DFT results

Ba2SbTaO6 in P4/mmm | GGA-PBEsol | formation energy: -2.52 eV per atom
ordered Si₀.₅Ge₀.₅ in Cm, under biaxial strain of +1.6% in the (010) plane, other dimensions fixed | r²SCAN | energy relative to the unstrained cell: 7.135 meV/atom | mean in-plane stress, positive in tension: 3.254 GPa
Li3Cd in Fm-3m, on the lattice of Li3Pt | GGA-PBE | lowest optical phonon at the zone centre (negative if imaginary): 264.6 cm⁻¹
GaCaGeH in P3m1, +2% (0001) biaxial strain | HSE06@PBE | calculated smallest direct gap: 0.890 eV
WSSe, sheet, +1% uniaxial strain in its plane, at right angles to a shortest lattice vector | RPBE | electron affinity: 3.53 eV
HfV2Nb2N5 in I4mm | GGA-PBEsol | density: 8.871 g/cm³ | mean distance to the nearest neighbour: 2.100 Å | lattice constant a: 3.033 Å | lattice constant c: 21.83 Å | mean distance from the V site to its 6 nearest neighbours: 2.163 Å
NbWTa₂Se₈ in P3m1 | PBE+D3(BJ) (remark: doubtful) | density of states within about 0.4 eV of the Fermi level: 0.532 states/eV per atom
Hf2SnSiO8 in I-4m2, +1.2% uniaxial strain along [110] | PET-OMAD-S (machine-learned potential) | volume: 11.9 Å³ per atom
Nb₂Hf₃ in P3m1 | DFT-LDA | density of states within about 0.2 eV of the Fermi level: 1.369 states/eV per atom
rubidium fluorosulfite (RbSO₂F) in P2₁/m | GGA-PBEsol | calculated smallest direct gap: 4.108 eV
ZnCa₂N₂ in I4/mmm | r²SCAN | calculated band gap: 1.01 eV [measured: band gap 1.6 eV (crystalline ZnCa2N2, powder)]
lithium indium telluride (LiInTe₂) in P4̄m2 | PET-OMat-S (machine-learned potential) | elastic constant C44: 9.76 GPa